monoclinic CuAuK<sub>2</sub>Te<sub>2</sub> (space group C2/m) by PET-OMat-S+D3(BJ) (machine-learned potential) → volume per atom 33.8 Å3/atom
hexagonal Zr<sub>3</sub>O (space group P6<sub>3</sub>22), (11-20) biaxial strain, ε = +1.5% by BEEF-vdW → volume per atom 18.4 Å3/atom; vs lab value: unstrained Zr3O (R-3c): volume = 17.83 Å³/atom (diffraction)
FeSbO4 (space group I41md), -1.2% biaxial strain in the (001) plane by PET-OMat-S (machine-learned potential) → volume per atom 11.3 Å3/atom
monoclinic C<sub>5</sub>H<sub>5</sub>FBrN (space group P2<sub>1</sub>/m), pressure: 6 GPa by r2SCAN+D3(BJ) → volume per atom 9.3 Å3/atom